First-principles data

Cd₃SnS₃Se in #123 by DFT (r2SCAN) -> atomic volume 21.9 Å³/atom
CdHg₄Se₅ in #82, (001) biaxial strain, ε = -1.5% by N12 -> atomic volume 29.1 Å³/atom
AgInGa₅ in #123 by DFT (r2SCAN) -> atomic volume 19.8 Å³/atom
TaCu3 in Pmmn by MACE-MPA-0 (machine-learned potential) -> atomic volume 13.4 Å³/atom
selenium dioxide in #136 by BEEF-vdW -> atomic volume 12.3 Å³/atom; vs lab value: SeO2 (P42/mbc): volume 14.65 Å³/atom (173 K, diffraction)
FePt₃Ni₂ in #1, Cm configuration by DFT (PBEsol) -> atomic volume 13.1 Å³/atom
CdGa₃ in #65, uniaxial strain ε = +2% along [010] by SevenNet-0 (machine-learned potential) (remark: doubtful: it relaxed to a cell whose proportions differ from the given one's by over 8%) -> atomic volume 20.4 Å³/atom
Ti4HfSiN2 in P-6m2 by HSE12s -> atomic volume 13.3 Å³/atom
Sc₄P₃S in #65 by DFT (PBEsol) -> atomic volume 17.9 Å³/atom
Ti₄PdCu in #123 by DFT (r2SCAN) -> atomic volume 15.6 Å³/atom
BaLa₂Nb₂O₉ in #139 by r²SCAN+D3(BJ) -> atomic volume 14.0 Å³/atom
palladium monotelluride in #186 by PET-OMAD-S (machine-learned potential) (remark: doubtful: it relaxed to a cell whose proportions differ from the given one's by over 8%) -> atomic volume 26.6 Å³/atom; vs lab value: PdTe (P63/mmc): volume 21.17 Å³/atom (diffraction)
CSi₃ in #115 by SevenNet-0 (machine-learned potential) (remark: doubtful: it relaxed to a cell whose proportions differ from the given one's by over 8%) -> atomic volume 14.6 Å³/atom
Rh₇Zn in #225 by r²SCAN+D3(BJ)-ATM+SOC -> atomic volume 13.6 Å³/atom
ZrTa₅B₆ in #12, (001) biaxial strain, ε = +1% by DFT (PBEsol) -> atomic volume 12.4 Å³/atom
MgGeP2 in Cm by DFT (PBEsol) -> atomic volume 22.4 Å³/atom